First-principles data

At the PBEsol+D3(BJ) level, β-magnesium chloride (space group No. 164) (+0.5% (0001) biaxial strain) shows a volume of 20.8 Å³/atom. When unstrained MgCl2 (P-3m1) is measured, the volume is 22.68 Å³/atom (diffraction).

According to SevenNet-0 (machine-learned potential), SrFeCO2 (space group P4/mmm) (-3% uniaxial strain along [001]) has an energy relative to the unstrained cell of 15.67 meV/atom and a uniaxial stress, positive in tension of -15.45 GPa.

At the HSE06@PBE level, layered perovskite Li2SrTa2O7 (space group No. 139) ([001] axis strained uniaxially by -1.5%) shows a calculated smallest direct gap of 4.438 eV. In experiments on Li2SrTa2O7 (Cmcm), the optical gap is 3.9 eV (roughly, at an unstated temperature, by diffuse reflectance, on a powder).

At the PBE+D3(BJ) level, CdPbSeTe (space group Pmm2) (remark: without LO-TO splitting) shows a highest zone-center phonon frequency of 163 cm-1.